First-principles data

crystal  symmetry  system  functional  atomic volume [A^3/atom]  observed
Mg10TlGa  C2  (001) plane strained biaxially by -4.5%  SevenNet-l3i5 (machine-learned potential)  21.9  -
ordered RbI0.5Br0.5  P4/mmm  -  PBE+D3  41.4  -
VWC2  Pmm2  (001) plane strained biaxially by -1.5%  MACE-MPA-0 (machine-learned potential)  9.7  -
In2AlAs3  I-4m2  -  revTPSS  26.5  -
Co7Ni  Pmm2  (001) plane strained biaxially by -1.5%  DFT (PBEsol)  10.1  -
Pt3Cd3Ga2  Pmm2  -  PET-OMat-S (machine-learned potential)  18.1  -
BaAuInAs2  P3m1  -  optB88-vdW  29.0  -
elemental silicon-II  -  +1.2% uniaxial strain parallel to [110]  DFT (r2SCAN)  15.3  unstrained Si (Fd-3m): volume 20.02 Å³/atom (diffraction)
TiV4Zn3  Ibam  -  DFT (PBE)  14.3  -
GeIn2Sb2Te7  P3m1  -  DFT (LDA)  29.5  -
YSc2GaN4  Cm  -  DFT (PBEsol)  11.7  -
Co3Pd4Ni3  Cm  -2.4% uniaxial strain parallel to [100]  DFT (PBEsol)  12.2  -